Calculated properties

HSE03 predicts that Ni4PtZr (F-43m, No. 216) (at a pressure of 2.5 GPa) has a theoretical band gap of 0.00 eV.
r2SCAN meta-GGA predicts that PbZr4Y4Sb3 (I4mm, No. 107) has a theoretical band gap of 0.00 eV.
HSE06 hybrid DFT gives ordered In0.6Ga0.4As (R3m, No. 160) (using the In3Ga2P5 cell parameters) a theoretical band gap of 0.91 eV.
Hartree-Fock gives BaTi2O5 (C2) a theoretical band gap of 12.52 eV. In the lab, it shows an optical gap of 3.4 eV (roughly, at an unstated temperature, from the optical absorption edge, on a single crystal).
r2SCAN+D4 predicts that AgCuB2S4 (I-4, No. 82) ((100) biaxial strain, ε_∥ = +2.4%, ε_⊥ = 0) has a theoretical band gap of 2.23 eV.
optB88-vdW gives Ag7CuGe (Imm2, No. 44) a theoretical band gap of 0.00 eV.
HSE06 hybrid DFT predicts that CaO2 (C2/c) (-4.5% biaxial strain in the (001) plane) has a theoretical band gap of 5.21 eV.
HISS gives orthorhombic zinc silicon nitride (+0.5% equibiaxial strain in (001)) a theoretical band gap of 5.70 eV.
DFT-LDA predicts that SnSi2 (Imma, No. 74) (-1.5% equibiaxial strain in (001)) has a theoretical band gap of 0.00 eV.
r2SCAN meta-GGA predicts that Li6PO5I (F-43m, No. 216) has a theoretical band gap of 6.08 eV.
DFT (PBEsol) gives Pd3ScMg2 (P4/mmm, No. 123) (ε = +3% along [110], all other strain components zero) a theoretical band gap of 0.00 eV.
r2SCAN+D3(BJ)-ATM gives ordered Mg0.4Cd0.6S (Imm2, No. 44) (+1% equibiaxial strain in (100)) a theoretical band gap of 2.14 eV.
HSEsol predicts that Sn2ZrS2Se4 (P3m1, No. 156) (uniaxially strained by +2.4% along [0001]) has a theoretical band gap of 1.14 eV.
AM05 predicts that CrB-type VB (Cmcm) (+2.4% biaxial strain in the (100) plane) has a theoretical band gap of 0.00 eV. In the lab, unstrained VB (Cmcm) shows a band gap of 0 eV (metallic, no gap).
DFT (PBEsol) predicts that Au3Pt (P-6m2, No. 187) has a theoretical band gap of 0.00 eV.
PBEsol+DMFT predicts that Ni2TaB2 (I4/mmm, No. 139) has a theoretical band gap of 0.00 eV.